Formula & Space group & System & Method & Remark & Result & experiment \\
\hline
AsP$_{5}$ & Cm, monoclinic & freestanding sheet, 3-layer-thick film & LDA & doubtful & E$_{vac}$ − E$_{VBM}$ 5.1 eV & - \\
tin(IV) oxide(0 0 1) slab & Pnma, orthorhombic & 11.3 Å thick & HSE & - & calculated energy band gap 3.1 eV & bulk SnO2 (P42/mnm): band gap = 3.6 eV (300 K, optical) \\
ZrAg$_{2}$(1 0 0) slab & I4/mmm, tetragonal & 3.5 Å thick & TM & - & calculated energy band gap 0.0 eV & - \\
TiPd2Sn & I4/mmm & - & PET-OMat-S (machine-learned potential) & - & average volume per atom 17 Å³ per atom & - \\
Ti$_{3}$Au$_{4}$ & I4/mmm, tetragonal & neutral Au vacancy defect ($\mathrm{Vac_{Au}}$) (10-fold site), 35-atom host supercell, Au-rich regime & GGA-PBEsol & - & ΔE$_{f}$ 1.7 eV & - \\
Hf$_{2}$ZrNi(1 1 0) slab & P4/mmm, tetragonal & 4.5 Å thick & r²SCAN & - & avg. NN distance r$_{NN}$ 2.601 Å; geometric slab thickness excluding atomic radii 2.165 Å; shortest interatomic distance 2.480 Å & - \\
ordered Hg$_{0.5}$Zn$_{0.5}$S$_{0.5}$Se$_{0.5}$(0 1 0) slab & Pm, monoclinic & 10.1 Å thick & HSE & - & surface energy 0.2 J/m^2 & - \\
MgNi$_{2}$P$_{2}$(1 0 0) slab & I4/mmm, tetragonal & 5.7 Å thick & PBEsol+DMFT & - & largest local d moment surviving at long times in the paramagnet 0.057 μ_B; maximum equal-time d-shell moment 0.959 μ_B; quasiparticle mass enhancement factor m*/m$_{b}$ 1.188 & - \\